* wurtzite AlSb in P63mc: MACE-MPA-0+D3(BJ) (machine-learned potential) volume 28.9 Å³ per atom [measured: AlSb (F-43m): volume = 28.86 Å³/atom (diffraction)]
* WTiO4 in Cmmm, no. 65, +3% strain applied along the [100] axis: PET-OMAD-S (machine-learned potential) volume 10.9 Å³ per atom
* ordered Ta0.25Nb0.75P in C2/m, no. 12: DFT (PBE) volume 16.4 Å³ per atom
* ordered Cd0.2Hg0.4Zn0.4S in Imm2, no. 44: DFT (PBE) softest optical mode frequency at q = 0 (negative if unstable) 24.45 cm⁻¹
* K2PbSnCl6 in P4/mmm, no. 123: DFT (PBE) conduction-band effective mass 0.24 m_e
* SnS2, two-dimensional (2D) nanosheet: PW91 softest optical mode frequency at q = 0 (negative if unstable) 189.8 cm⁻¹
* InAlO3 in R32, no. 155: DFT (PBE) heat of formation -2.20 eV atom⁻¹
* fluorite-type CoSi2 in Fm-3m, -0.75% biaxial strain in the (001) plane: DFT (PBEsol) (remark: doubtful) direction-averaged in-plane stress σip (positive for tension) -1.638 GPa